Rb2NaP in P63/mmc (+1.5% biaxial strain in the (0001) plane, other dimensions held) was studied in LDA, where its wavenumber of the lowest-lying optical phonon at the Brillouin zone centre (negative if imaginary) equals 53.01 cm^-1.
Within HSE06, MgCdTe₂ in P4/mmm, tetragonal is found to have a DOS within ~0.2 eV of EF of 0.247 states/eV per atom and an average electron speed at the Fermi level of 3.519 10⁵ m/s.
BaAuSi in Pmma, orthorhombic was studied in HSE06 (remark: doubtful), where its DOS within ~0.2 eV of EF equals 0.272 states/eV per atom.
Within r²SCAN, Sr₅Se₄Te in Immm, orthorhombic (under uniaxial strain of +1.2% in the [001] direction) is found to have a wavenumber of the lowest-lying optical phonon at the Brillouin zone centre (negative if imaginary) of 58.44 cm^-1, an average electronic part of the relative permittivity of 4.825 and a polarization-averaged long-wavelength refractive index of 2.197.
Within r²SCAN, W3Rh5 in Amm2 is found to have a longest W bond length in the first coordination shell of 2.810 angstrom.
LuSc3C2F4 in Cm was studied in r²SCAN+D3(BJ) (remark: doubtful), where its hole effective mass mh* harmonically averaged over directions equals 1.022 m_0.
Within MACE-MPA-0 (machine-learned potential), Ta₂NbWRu₂ in Cmmm, orthorhombic (10 GPa) (remark: without LO-TO splitting) is found to have a top zone-centre optical mode of 229 cm^-1.
NaCaInF₆ in P3, trigonal was studied in HSE06+BSE, where its binding energy of the lowest zero-momentum exciton equals 1.537 eV, its spectral position of the lowest-energy bright exciton equals 5.715 eV and its n at 589 nm including e–h interaction equals 1.620.
ZrTaGa4Al6 in I-42m was studied in HSE06 (remark: doubtful), where its E_mix (ref. TaGa₂Al₃ and ZrGa₂Al₃, both P4̄m2) equals 5.156 meV per atom.
GaAl₂BN₄ in I4̄2m, tetragonal ((001)-plane biaxial strain: -1%) was studied in r²SCAN (remark: without LO-TO splitting), where its top zone-centre optical mode equals 815 cm^-1.
cadmium selenide in I4/m, tetragonal was studied in PET-OMat-S (machine-learned potential) (remark: without LO-TO splitting), where its top zone-centre optical mode equals 208 cm^-1.
Within HSE06, GaAl₃P₃Sb in Cm, monoclinic is found to have a calculated Eg of 1.0 eV.
Within GFN1-xTB (tight binding), GaAl₂P₂As in P3m1, trigonal (1 GPa) is found to have a V/N of 22 Å3/atom.
Within GGA-PBEsol, aluminum phosphide in P4₂/mnm, tetragonal (at the lattice parameters of AlAs) is found to have a wavenumber of the lowest-lying optical phonon at the Brillouin zone centre (negative if imaginary) of 76.34 cm^-1.
Within r²SCAN, Ti₂W₃ in R3̄m, rhombohedral ((0001)-plane biaxial strain: +1%) is found to have a lattice parameter a of 4.530 angstrom, a length of lattice vector c of 13.58 angstrom, a density of 13.37 g/cm^3, a mean nearest-neighbour distance of 2.691 angstrom, a d_min(W–first shell) of 2.626 angstrom and a longest W bond length in the first coordination shell of 2.782 angstrom.
MgAlIn₂ in I4̄m2, tetragonal was studied in GGA-PBEsol (remark: without LO-TO splitting), where its top zone-centre optical mode equals 196 cm^-1.
Ba4MgTe5 in R-3m was studied in r²SCAN, where its ε(0) equals 17.
Au₃TeSe₃Br in R3m, rhombohedral was studied in GGA-PBEsol (remark: doubtful: it relaxed to a cell whose proportions differ from the given one's by over 8%), where its hole effective mass mh* harmonically averaged over directions equals 0.986 m_0 and its maximum zone-centre phonon frequency ω_max of the modelled cell equals 213.3 cm^-1.
ZrAuZn₄ in P6/mmm, hexagonal ((112̄0)-plane biaxial strain: +1.6%) was studied in LDA, where its DOS within ~0.2 eV of EF equals 0.420 states/eV per atom.
NbWAl in Fmm2, orthorhombic was studied in MACE-MPA-0 (machine-learned potential), where its bulk elastic modulus equals 180 GPa.
Within r²SCAN-L, Sc₂CS in R3̄m, rhombohedral is found to have a DOS within ~0.2 eV of EF of 0.039 states/eV per atom.
Within r²SCAN-L, Cd₅ZnSe₄Te₂ in P3m1, trigonal is found to have a V/N of 30 Å3/atom.
Ba₂TaSnO₆ in P4/mmm, tetragonal was studied in HSE06 (remark: without LO-TO splitting), where its top zone-centre optical mode equals 641 cm^-1.
Within HSE06, Ca2InSbO6 in C2/m (-1.6% biaxial strain in the (100) plane) is found to have a calculated minimum direct band gap of 4.178 eV. In the lab, unstrained Ca2InSbO6 (P21/c) shows a band gap of 4.5 eV (powder, diffuse reflectance).
Within GGA-PBEsol, Hg₃Cd₃SeTe₅ in P3m1, trigonal (remark: without LO-TO splitting) is found to have a top zone-centre optical mode of 178 cm^-1.
D019 Fe3Ga in P63/mmc (-1.6% biaxial strain in the (10-10) plane) was studied in optB86b-vdW, where its magnetization M equals 1.5 μB/atom.
Within r²SCAN+D3(BJ), calcium bromide in R3̄m, rhombohedral is found to have a calculated minimum direct band gap of 5.385 eV.
Within r²SCAN, Ta₂Nb₂GeSi in P4mm, tetragonal (at the lattice parameters of Ta₂Zr₂GeSi) is found to have a DOS within ~0.2 eV of EF of 0.510 states/eV per atom.
Within DD-PBE0+SOC, Sr2YBiO6 in C2/m is found to have a calculated minimum direct band gap of 4.493 eV.
Cs2KCo3Se6 in C2/m (+2.4% biaxial strain in the (100) plane) was studied in HSE06, where its calculated Eg equals 1.4 eV.
Within PET-OMAD-S (machine-learned potential), In₂AlPSb₂ in I4̄m2, tetragonal is found to have a Hill shear modulus of 24.65 GPa, a VRH Young's modulus of 63.62 GPa, an elastic stiffness constant C11 of 89.53 GPa, an elastic stiffness constant C12 of 22.70 GPa, an elastic stiffness constant C13 of 39.57 GPa and an elastic stiffness constant C33 of 72.28 GPa.
WPtHg in P4/nmm was studied in r²SCAN, where its V/N equals 18 Å3/atom.